DFT results

Within LDA, SnHgPb4Te6 (P-3m1) (remark: doubtful: the gap is so narrow that the bands may be crossed or inverted) is found to have a calculated Eg^dir of 0.550 eV.
FeMo3N4 (P2/m) (uniaxial strain ε = -1.5% along [010]) was studied in MACE-MPA-0 (machine-learned potential), where its atomic volume equals 9.5 Å³/atom.
monoclinic lithium zirconium oxide (under biaxial strain of +1% in the (001) plane) was studied in rigid-ion Morse (force field), where its atomic volume equals 10.2 Å³/atom.
high tridymite (silicon(IV) oxide) (ε = +2.4% along [11-20], all other strain components zero) was studied in r2SCAN, where its average nearest-neighbour interatomic distance equals 1.614 Å, its distance from oxygen to the closest atom in its first coordination shell equals 1.611 Å and its distance from O to its farthest first-shell neighbor equals 1.619 Å.
Within PBE+D3(BJ), InGaSeTe (R3m) (-3% biaxial strain in the (0001) plane) is found to have a strain energy per atom of 12.94 meV/atom and a direction-averaged in-plane stress σip (positive for tension) of -2.415 GPa.
ordered Sn0.5Ge0.1Si0.4 (Imm2) (under biaxial strain of -3% in the (001) plane) was studied in PET-OMat-S (machine-learned potential), where its atomic volume equals 27.2 Å³/atom.
TlCdI3 (thallium cadmium triiodide) (Cmcm) was studied in r2SCAN, where its atomic volume equals 37.5 Å³/atom.
Experimentally, TiN (Fm-3m) has a formation enthalpy of -338.1 kJ/mol (298 K). Within PBEsol, rock-salt titanium(III) nitride is found to have a ΔEf of -1.94 eV atom⁻¹.